First-principles data

DFT-PBEsol gives Re5Fe3 [Cmmm] (remark: without LO-TO splitting) an ω_max(Γ) of 238 cm-1.
DFT-r2SCAN predicts that Pd2Fe3Co2 [Imm2, no. 44] (remark: doubtful: it relaxed to a cell whose proportions differ from the given one's by over 8%) has a calculated band-gap energy of 0.00 eV.
PET-MAD-S 1.6 (machine-learned potential) gives Cu3Ta13 [Amm2, no. 38] (remark: without LO-TO splitting) an ω_max(Γ) of 187 cm-1.
DFT (LDA) predicts that ScTeCl [Pmmn, no. 59] has a heat of formation of -1.71 eV/atom.
RPA@PBEsol predicts that CrCo3 [Pm-3m, no. 221] (remark: doubtful: it includes the strain energy of another functional's geometry) has a heat of formation of 0.15 eV/atom.
DFT-PBEsol gives Fe5Pt2PdNi2 [P4/mmm, no. 123] (under biaxial strain of +2.4% in the (100) plane) a cell parameter along the c axis of 18.43 angstrom, a volumetric mass density of 11.59 g/cm^3, a mean NN distance of 2.548 angstrom, a minimum first-shell coordination distance d_min of Fe of 2.518 angstrom, a distance from Fe to its farthest first-shell neighbor of 2.689 angstrom and a strain perpendicular to the (100) plane of -1.338 %.
HSE06@PBE gives an atomically thin sheet of SnGeS3 (under an in-plane biaxial strain of +2%) a CBM depth below vacuum of 3.47 eV.
In the lab, SiO2 (P42/mnm) at ambient pressure shows an optical gap of 8.75 eV (single crystal, 290 K, optical absorption threshold). DFT-HSE06 predicts that silicon(IV) oxide [Ama2, no. 40] (pressurized to 4 GPa) has a calculated minimum direct energy gap of 7.928 eV.
DFT-HSE06 predicts that LaPtBiO [P4/nmm, no. 129] has a D(E) averaged from about 0.2 eV below to about 0.2 eV above E_F of 0.320 states/eV per atom.
WC gives SrPdSb3 [I4mm, no. 107] a D(E) averaged from about 0.2 eV below to about 0.2 eV above E_F of 0.424 states/eV per atom.
HSE03+SOC gives La3Fe2Ge2 [Immm] a calculated band-gap energy of 0.00 eV.
revTPSS gives Mo4SSe3Te4 [Cm] (+3.6% shear strain between [010] and [100]) an electron band mass of 0.63 m0.
EAM (force field) predicts that CoNi4Cu3 [P2/m, no. 10] has an average volume per atom of 11.3 Å3/atom.
DFT-PBEsol gives Au7AgCuSn3 [Imm2, no. 44] an average volume per atom of 18.0 Å3/atom.
DFT-r2SCAN gives Cu2CoSiTe4 [I-42m] (remark: not the ground state) a net magnetization of 0.37 μB/atom.
HSE06+D3 predicts that AsCl3 [R-3] has a calculated band-gap energy of 5.10 eV.
DFT-r2SCAN gives Al3BNAs3 [Cm, no. 8] (cell parameters taken from Ga3BNAs3) (remark: doubtful: the result may have an error that comes from the set-up or the analysis) an average Al-site bond length (first coordination sphere) of 2.260 angstrom.
rev-vdW-DF2 predicts that MnRh3O8 [R-3m, no. 166] has a reflectivity at 589 nm of 22.33 %, an index of refraction at 589 nm of 2.526, an extinction coefficient at 589 nm of 0.759, an index of refraction at 193 nm of 1.789 and an extinction coefficient at 193 nm of 1.911.
PBEsol+D3(BJ) gives Sr3Zn4Si2 [C2/m] a D(E) averaged from about 0.2 eV below to about 0.2 eV above E_F of 0.480 states/eV per atom.
rMS-RPBEl predicts that Ti4NbCo5 [P4/mmm, no. 123] (pressurized to 4 GPa) (remark: doubtful) has a net magnetization of 0.38 μB/atom.
DFT-r2SCAN gives GaAl2PAs2 [Imm2] (-1% biaxial strain in the (100) plane) an average volume per atom of 21.7 Å3/atom.
DFT (LDA) predicts that TiZrVS6 [P3m1] (on the lattice of HfZrVS6) has a net magnetization of 0.11 μB/atom.
HSEsol gives Na2MnI6 [Fm-3m, no. 225] a calculated band-gap energy of 0.00 eV.
DFT-HSE06 gives Ta4Au [I4/m, no. 87] a calculated band-gap energy of 0.00 eV.